{"compound": "monoclinic ordered Ga₀.₂₅Al₀.₂₅In₀.₅N", "space_group": "Pc, no. 7", "method": "r²SCAN+D3(BJ)-ATM", "static permittivity": 10.7}
{"compound": "CoB", "space_group": "Pnma", "system": "+1.6% biaxial strain in the (001) plane", "method": "MACE-MPA-0 (machine-learned potential)", "energy relative to the unstrained cell [meV/atom]": 5.726, "mean in-plane stress, positive in tension [GPa]": 7.253}
{"compound": "cubic MoV", "space_group": "Pm3̄m, no. 221", "method": "HSE06", "remark": "without LO-TO splitting", "top optical phonon [cm⁻¹]": 308}
{"compound": "tetragonal Al₃PSb₂", "space_group": "I4̄m2, no. 119", "system": "biaxial ε∥ = -1.5%, (001) plane", "method": "B3PW91", "calculated band gap [eV]": 1.88}
{"compound": "Ca3Al3Si2NbO14", "space_group": "P321", "method": "GGA-PBEsol", "static permittivity": 18.4, "measured": "static permittivity = 17.7 (single crystal, along c, resonance method)"}
{"compound": "rhombohedral ordered Sr₀.₅Ca₀.₅BiO₃", "space_group": "R3, no. 146", "system": "under biaxial strain of -2.25% in the (101̄0) plane, other dimensions fixed", "method": "GGA-PBEsol", "lowest optical phonon at the zone centre (negative if imaginary) [cm⁻¹]": 99.06, "mean electronic relative permittivity": 5.141, "long-wavelength refractive index (mean over directions)": 2.267}
{"compound": "monoclinic ordered HgSi₀.₅Ge₀.₅Te", "space_group": "Pm, no. 6", "method": "LDA", "density of states within about 0.4 eV of the Fermi level [states/eV per atom]": 0.312, "highest zone-centre vibration of the computed cell [cm⁻¹]": 237.7}
{"compound": "vacancy-ordered double perovskite Rb₂PdBr₆", "method": "HSE06@PBE", "calculated band gap [eV]": 1.44}
{"compound": "hexagonal CdPbSSe", "space_group": "P6̄m2, no. 187", "method": "HSE06", "volume [Å³ per atom]": 24.9}
{"compound": "Ti2Mo2N3", "space_group": "C2/m", "method": "r²SCAN", "energy of formation [eV per atom]": -1.13}
{"compound": "tetragonal Pb₆ZnTe₇", "space_group": "I4/mmm, no. 139", "method": "r²SCAN", "energy of formation [eV per atom]": -0.44}
{"compound": "orthorhombic Zr₂V₂C₃Si", "space_group": "Imm2, no. 44", "method": "PET-MAD-S 1.6 (machine-learned potential)", "energy of formation [eV per atom]": -0.34}
{"compound": "cubic RbCsO", "space_group": "F4̄3m, no. 216", "method": "vdW-DF-cx", "energy of formation [eV per atom]": -1.28}
{"compound": "rhombohedral Ba₂SrLu₄O₉", "space_group": "R3, no. 146", "method": "mBEEF", "calculated band gap [eV]": 4.40}
{"compound": "SrNbNO2", "space_group": "I4cm", "method": "HSE06", "lowest optical phonon at the zone centre (negative if imaginary) [cm⁻¹]": 62.31}
{"compound": "monoclinic CuNbO₃", "space_group": "C2/m, no. 12", "system": "under biaxial strain of +3% in the (100) plane, other dimensions fixed", "method": "GGA-PBEsol", "lowest optical phonon at the zone centre (negative if imaginary) [cm⁻¹]": 46.64}
{"compound": "monoclinic CsNaK₄I₆", "space_group": "C2/m, no. 12", "method": "rev-vdW-DF2", "mean electron mass [electron masses]": 0.32}
{"compound": "monoclinic SrPb₅Te₆", "space_group": "C2/m, no. 12", "method": "HSE06", "lowest optical phonon at the zone centre (negative if imaginary) [cm⁻¹]": 25.74}
{"compound": "InGaAl2N4", "space_group": "Pmm2", "method": "GGA-PBEsol", "lowest optical phonon at the zone centre (negative if imaginary) [cm⁻¹]": 118.9, "mean electronic relative permittivity": 5.724, "long-wavelength refractive index (mean over directions)": 2.393}
{"compound": "tetragonal AgZnAsS₄", "space_group": "I4̄, no. 82", "method": "GGA-PBEsol", "remark": "without LO-TO splitting", "top optical phonon [cm⁻¹]": 382}
{"compound": "tetragonal RhCoPd₂As₂", "space_group": "P4̄m2, no. 115", "method": "PET-OMat-S (machine-learned potential)", "volume [Å³ per atom]": 15.0}
{"compound": "monoclinic ordered NaInS₁.₅Se₀.₅", "space_group": "C2, no. 5", "system": "keeping the Ag₂In₂S₃Se lattice", "method": "GGA-PBEsol", "calculated band gap [eV]": 2.02, "measured": "unstrained NaInS1.5Se0.5 (alloy, R-3m): band gap = 2.89 eV (optical reflectance)"}
{"compound": "Bi3Sb2Se", "space_group": "P-3m1", "method": "PET-MAD-S 1.6 (machine-learned potential)", "bulk modulus [GPa]": 60}
{"compound": "tetragonal CuGa₃P₂Se₂", "space_group": "P4̄m2, no. 115", "method": "PET-OMAD-S (machine-learned potential)", "energy of formation [eV per atom]": -0.43}